nickeline (NiAs) (P63/mmc) (+1.5% uniaxial strain along [0001]) was studied in CHGNet 0.3.0 (machine-learned potential), where its lowest zone-center optical phonon frequency (negative if imaginary) equals 60.23 1/cm.

Within DFT (PBE), Tl (P63/mmc) (remark: without LO-TO splitting) is found to have an ω_max(Γ) of 82 1/cm.

In the lab, AlCu2Ti (Fm-3m) shows a volume of 13.66 Å³/atom (diffraction). Within DFT-LDA, AlCu₂Ti (#225) is found to have a volume per atom of 12.8 Å^3/atom.

In experiments on ZnCu2GeSe4 (phase not stated), the band gap is 1.57 eV (300 K, direct, average or recommended value). stannite-type ZnCu₂GeSe₄ was studied in DFT (PBEsol), where its calculated electronic band gap equals 0.00 eV.

CdLiAs (#216) (lattice fixed to that of LiZnAs) was studied in r2SCAN+rVV10, where its me* equals 0.09 m0.

Experiment gives BaO (Fm-3m) a Poisson's ratio of 0.297 (rock salt, 298 K, adiabatic, Hill average of single-crystal constants, ultrasonic pulse), a longitudinal speed of sound of 4.523 km/s (rock salt, 298 K, adiabatic, Hill average of single-crystal constants, ultrasonic pulse), a transverse speed of sound of 2.436 km/s (rock salt, single crystal, 298 K, Hill average from single-crystal constants, ultrasonic pulse) and a Debye temperature of 290.9 K (rock salt, 298 K, from elastic constants, Hill average of single-crystal elastic constants, ultrasonic pulse). rocksalt BaO was studied in DFT-LDA, where its VRH Poisson's ratio equals 0.296, its longitudinal wave velocity of the polycrystalline aggregate equals 4.736 km/s, its isotropic aggregate VS equals 2.549 km/s and its elastic-constant Debye temperature TD equals 310.4 K.

Experiment gives CdSe (P63mc) at ambient pressure a volume of 28.05 Å³/atom (diffraction). wurtzite CdSe (P63mc) (at 2 GPa) was studied in DFT (PBEsol), where its volume per atom equals 27.3 Å^3/atom.

VNb₂B₆ (#166) was studied in DFT (PBEsol), where its ρ equals 6.405 g cm⁻³, its average nearest-neighbour interatomic distance equals 1.956 angstrom, its unit cell dimension a equals 5.303 angstrom, its length of lattice vector c equals 9.632 angstrom, its average bond length from Nb to its 12 closest atoms equals 2.390 angstrom and its average bond length from V to its 12 closest atoms equals 2.383 angstrom.

Within DFT (PBEsol), CsBr₂F (#123) is found to have a lowest zone-center optical phonon frequency (negative if imaginary) of -29.12 1/cm.

Within r2SCAN meta-GGA, NaNGeO (R3m) is found to have a volume per atom of 17.4 Å^3/atom.

AgHF2 (R-3m) (on the lattice of NaHF2) was studied in HSE06@PBE, where its calculated electronic band gap equals 3.27 eV.

Within EAM (force field), Ag₃Pt (#47) (remark: without LO-TO splitting) is found to have an ω_max(Γ) of 190 1/cm.